Measurements on EuCdGeSe4 (Ama2) find a = 10.752, b = 10.627, c = 6.674 Å (293 K, X-ray diffraction, on the paper's own axes). At the PBE+D3 level, EuCdGeSe4 [#40] shows a unit cell dimension a of 10.583 Å, a lattice parameter b of 10.416 Å and a c-axis length of 6.682 Å. Experimentally, AgPd(IO3)3 (P-1) has a volume of 15.61 Å³/atom (173 K, diffraction). At the r2SCAN+D3 level, AgPd(IO3)3 [#2] shows a volume of 15.2 Å3/atom. According to r2SCAN+D4, alpha-potassium ytterbium tungstate (remark: in its own antiferromagnetic order) has a magnetization M of 0.00 Bohr magnetons per atom. According to HLE17, Ba2SmInTe5 [#36] (lattice parameters and atomic positions from r2SCAN+rVV10) (remark: 4f levels left out) has a computed Eg of 0.98 eV. In the lab, ErCl3 (C2/m) shows a formation enthalpy of -998.7 kJ/mol (298 K). At the BEEF-vdW level, erbium chloride [#12] shows an E_f of -2.45 eV atom⁻¹. Measurements on ZrGeTe4 (Cmc21) find a volume of 29.04 Å³/atom (150 K, diffraction). According to GGA-PBEsol, ZrGeTe4 [Cmc21] has a volume of 28.6 Å3/atom. In experiments on Y2Ti2O7 (Fd-3m), the bulk modulus is 170.7 GPa (single crystal, resonant ultrasound spectroscopy). According to BEEF-vdW, pyrochlore yttrium dititanate has a bulk modulus K of 180 GPa. According to HSE06, corrected for spin-orbit coupling, gold(I) iodide [#138] has a computed lowest direct bandgap of 3.36 eV. In experiments on FePS3 (C2/m), a = 5.95 Å (on the paper's own axes). According to r²SCAN, iron phosphorus trisulfide [#12] has a unit cell dimension a of 5.907 Å, a lattice parameter b of 10.334 Å, a c-axis length of 6.949 Å and a lattice parameter β of 106.64 °. In the lab, NaBr (Fm-3m) shows a longitudinal speed of sound of 3.33 km/s (NaCl structure, polycrystal, derived from elastic constants and density, VRH average), a transverse speed of sound of 1.89 km/s (at 298 K) and a Debye temperature of 225 K (rocksalt, calorimetric, low-temperature limit). According to rVV10, rock-salt sodium bromide has a sound velocity, longitudinal of 3.56 km s⁻¹, a shear wave velocity of 2.00 km s⁻¹ and a Debye temperature θD of 221 K. At the rVV10 level, Co2Al5 [#194] shows a local spin moment on Co of 0.00 μ_B. Experiment gives Na3MoO4Cl (P4/nmm) a volume of 16.66 Å³/atom (296 K, diffraction). At the AM05 level, Na3MoO4Cl [#129] shows a volume of 17.1 Å3/atom. According to r²SCAN, RuIn3 [#136] has an E_f of -0.24 eV atom⁻¹. Experiment gives MgTa2O6 (P42/mnm) an optical gap of 4.28 eV (at an unstated temperature, from the absorption edge in transmission, on a single crystal). At the revPBE level, trirutile-type magnesium tantalate shows a computed lowest direct bandgap of 2.91 eV. Experiment gives CuWO4 (P-1) a formation enthalpy of -1105 kJ/mol (298 K). At the rVV10 level, triclinic copper tungstate [#2] shows an E_f of -1.78 eV atom⁻¹. In experiments on SrO2 (I4/mmm), a = 3.56, c = 6.56 Å (C11 type). At the HSE level, strontium peroxide [#139] shows a unit cell dimension a of 3.537 Å and a c-axis length of 6.704 Å. Experimentally, MnS (F-43m) has a formation enthalpy of -47.6 kcal/mol (β, sphalerite, 298 K). At the r2SCANh level, β-manganese(II) sulfide [#216] shows an E_f of -1.25 eV atom⁻¹. When Cr3B4 (Immm) is measured, the volume is 8.20 Å³/atom (diffraction). According to PET-OMATPES (a learned potential that was trained on r2SCAN), at its own relaxed structure and not DFT's, Cr3B4 [#71] has a volume of 7.9 Å3/atom. As measured, CsOs2O6 (Fd-3m) has a = 10.148 Å (beta-pyrochlore, cubic, 300 K, powder XRD). According to r²SCAN, β-pyrochlore CsOs2O6 has a unit cell dimension a of 10.162 Å. According to revPBE+D3, BaB6 [Pm-3m] has a C33 of 405 GPa, a C44 of 112 GPa and a C66 of 112 GPa. In the lab, Cs3Sb2Cl9 (orthorhombic beta phase, Pnma) shows an optical gap of 2.86 eV (UV-vis absorption). According to CAM-B3LYP, alpha-cesium antimony chloride [#150] (lattice parameters and atomic positions from r2SCAN+rVV10) has a computed lowest direct bandgap of 5.57 eV. Measurements on Cd2SiO4 (Fddd) find a bulk modulus of 119.5 GPa (by diffraction, on a single crystal). According to LAK, cadmium orthosilicate [#70] has a bulk modulus K of 127 GPa. According to OFR2, cubic nickel disulfide (remark: in its own antiferromagnetic order) has a magnetization M of 0.00 Bohr magnetons per atom. In experiments on SnSe (Pnma), the bulk modulus is 31.1 GPa (alpha-SnSe, GeS type, orthorhombic Pnma, synchrotron powder XRD in DAC). At the optB86b-vdW level, orthorhombic tin monoselenide [#62] shows a bulk modulus K of 32 GPa.